Simulation summary

AlAs2B (space group P-4m2), [001] axis strained uniaxially by -1.6%; TPSSh; theoretical VBM–CBM gap: 1.25 eV
InNbTiZn (space group P4mm); HISS; theoretical VBM–CBM gap: 0.00 eV
Cd2Se3Zn (space group Imm2); DD-r2SCANH; theoretical VBM–CBM gap: 2.04 eV; vs expt.: Cd2Se3Zn (alloy, P63mc): band gap = 1.99 eV (295 K, photoluminescence)
MgSrTl2 (space group Fm-3m); DFT-HSE06; theoretical VBM–CBM gap: 0.00 eV
AlB2GaP4 (space group Pm), -2.4% biaxial strain in (100), no Poisson relaxation; mBJ; theoretical VBM–CBM gap: 0.95 eV
Al4As4InSb (space group Imm2); DFT-PBEsol; theoretical VBM–CBM gap: 0.84 eV
Au3Si (space group Pm-3m); OFR2; theoretical VBM–CBM gap: 0.00 eV
Si (space group Ia-3), +2.4% uniaxial strain along [111], other dimensions held; HSEsol; theoretical VBM–CBM gap: 0.00 eV; vs expt.: unstrained Si (Ia-3): band gap = 0.03 eV (far-infrared transmission)
CuBS2 (space group I-42d), +1% biaxial strain in the (110) plane; GW (G₀W₀@HSE06); theoretical VBM–CBM gap: 2.85 eV; vs expt.: CuBS2 (I-42d): optical gap = 3.61 eV (at an unstated temperature, by diffuse reflectance, on a powder)
Ag2MgSe4Ti (space group I-4), +1.5% shear deformation between [110] and [001]; TPSSh; theoretical VBM–CBM gap: 1.77 eV
Rh3Si (space group I4/mcm); DFT-HSE06; theoretical VBM–CBM gap: 0.00 eV
chalcopyrite BeSiN2 (space group I-42d), +2% biaxial strain in the (110) plane, other dimensions held; DFT-PBEsol; theoretical VBM–CBM gap: 3.41 eV
rhombohedral Sb2Te3 (space group R-3m), +0.8% uniaxial strain along [1-100]; HSE06+D3(BJ) (remark: doubtful: the gap is so narrow that the bands may be crossed or inverted); theoretical VBM–CBM gap: 0.13 eV; vs expt.: unstrained Sb2Te3 (rhombohedral, R-3m): band gap = 0.3 eV
rock-salt ScSe (space group Fm-3m); LDA+SOC; theoretical VBM–CBM gap: 0.00 eV
Cd5S2Se3 (space group R3m); r2SCANh; theoretical VBM–CBM gap: 1.60 eV
O3SZn4 (space group I-42m), P = 8 GPa; DFT-PBEsol; theoretical VBM–CBM gap: 0.88 eV
AlGa3P4 (space group Amm2); r2SCAN+D4; theoretical VBM–CBM gap: 1.87 eV
PdAu3N (space group Pm-3m); DFT-r2SCAN; theoretical VBM–CBM gap: 0.00 eV
Ga5InSb6 (space group P3m1), -3% biaxial strain in (10-10), no Poisson relaxation; DFT-r2SCAN; theoretical VBM–CBM gap: 0.00 eV
Mg2PbS3 (space group P-3m1), +1% biaxial strain in the (0001) plane; DFT (LDA); theoretical VBM–CBM gap: 1.28 eV
O3PbSn (space group R-3); DFT-r2SCAN; theoretical VBM–CBM gap: 3.67 eV; vs expt.: O3PbSn (Fd-3m): band gap = 2.8 eV (powder, UV-vis diffuse reflectance)
Al2GaInN4 (space group C2/m), P = 5 GPa; revTPSS; theoretical VBM–CBM gap: 2.39 eV
Al5As3In2Sb4 (space group R3m), P = 3 GPa; DFT-HSE06; theoretical VBM–CBM gap: 1.25 eV
GaIn3P4 (space group Pm); DFT-HSE06; theoretical VBM–CBM gap: 1.43 eV; vs expt.: In0.75Ga0.25P (P63mc): band gap = 1.6 eV (nanostructure, 10 K, photoluminescence assigned to band-to-band emission)
V3PtN (space group Pm-3m); HSE12s; theoretical VBM–CBM gap: 0.00 eV
CaCl2N2 (space group C2/m), +2.4% biaxial strain in (001), no Poisson relaxation; GW (G₀W₀@PBEsol); theoretical VBM–CBM gap: 9.32 eV
AgIrZn2 (space group I-4m2); r2SCAN+SOC; theoretical VBM–CBM gap: 0.00 eV
CaZn2Al (space group R-3m); HSE12; theoretical VBM–CBM gap: 0.00 eV
chalcopyrite CuInS2 (space group I-42d); CAM-B3LYP; theoretical VBM–CBM gap: 3.84 eV; vs expt.: band gap = 1.54 eV (direct)
GdSiO (space group C2/m), +1% uniaxial strain along [11-20]; r2SCANh (remark: doubtful: the k-points may have missed a band edge, or a crossing of bands); theoretical VBM–CBM gap: 1.22 eV
As2BaMg2 (space group Fddd); r2SCAN0; theoretical VBM–CBM gap: 2.28 eV
Hf3GeO8 (space group P-43m); mBJ; theoretical VBM–CBM gap: 6.22 eV